crystal & space group & system & theory & remark & result & measured \\
\hline
Zr$_{3}$GeO$_{8}$ & Pmmm & uniaxial strain ε = +1% along [010] & LAK & - & mean atomic volume 12.4 Å³ per atom & unstrained Zr3GeO8 (I-42m): volume = 10.91 Å³/atom (diffraction) \\
SbSeI & Pnma & (100) plane strained biaxially by -2.4% & PBE+D3(BJ) & - & mean atomic volume 29.8 Å³ per atom & unstrained SbSeI (Pnma): volume = 31.15 Å³/atom (diffraction) \\
Cs2BiSbO4 & P1 & - & MACE-MPA-0+D3(BJ) (machine-learned potential) & - & mean atomic volume 23.8 Å³ per atom & - \\
GaBAsSb & R3m & - & DFT (LDA) & - & mean atomic volume 19.1 Å³ per atom & - \\
tetragonal GeO$_{2}$ & - & at p = 10 GPa & PBE+D3 & - & calculated lowest direct band-gap energy E$_{dir}$ 1.573 eV & GeO2 (rutile, P42/mnm) at ambient pressure: band gap = 4.68 eV (10 K, optical absorption) \\
SrSnO$_{3}$ & Imma & - & DFT-PBE & - & distance from tin to the furthest atom in its first coordination sphere 2.084 Å & - \\
Co & Fm-3m & - & revPBE & - & magnetic moment 1.69 μ_B/atom & saturation moment per atom = 1.751 μB (fcc, extrapolated from measurements above the hcp-fcc transformation) \\
MgIn3 & I4/mmm & - & DFT (LDA) & - & N(E) within ~0.2 eV of E$_{F}$ 0.400 states/eV per atom; average Fermi velocity 12.78 10⁵ m/s; G$_{Hill}$ 8.01 GPa; aggregate Young's modulus Y (VRH) 22.74 GPa; E − E(P4/mmm) -6.15 meV/atom; Poisson's ratio from the Hill-averaged bulk and shear moduli 0.419 & - \\
Pd$_{3}$Au$_{2}$CuSn$_{2}$ & Pmm2 & - & DFT-PBEsol & - & ΔE$_{f}$ -0.29 eV per atom & - \\
Fe$_{2}$CoPtNi$_{4}$ & Pmm2 & - & PET-OMat-S (machine-learned potential) & - & mean atomic volume 11.7 Å³ per atom & - \\
Al$_{2}$O$_{3}$ & R3m & uniaxial strain ε = +2.4% along [0001] & rigid-ion Morse (force field) & - & lowest zone-centre optic mode frequency (negative when imaginary) 136.5 cm⁻¹ & - \\
AuAg$_{3}$ & Cmmm & - & RPBE+SOC & - & N(E) within ~0.2 eV of E$_{F}$ 0.280 states/eV per atom; average Fermi velocity 11.89 10⁵ m/s & - \\
fluorite-type Al$_{2}$Cu & Fm-3m & - & PET-OMAD-S (machine-learned potential) & without LO-TO splitting & maximum zone-center phonon frequency (no LO-TO splitting) 282 cm⁻¹ & - \\
Pd$_{6}$AlBBi & P-6 & -3.6% strain along the [0001] axis, no transverse cell relaxation & revTPSS & - & N(E) within ~0.2 eV of E$_{F}$ 0.312 states/eV per atom & - \\
MnHfO$_{3}$ & R3c & - & DFT-PBEsol & not the ground state; doubtful & hole conductivity effective mass (directional harmonic mean) 3.425 m_0 & - \\
ordered Cd$_{0.8}$Zn$_{0.2}$O & R-3m & (0001) plane strained biaxially by -0.8% & DFT-PBEsol & - & mean atomic volume 12.3 Å³ per atom & - \\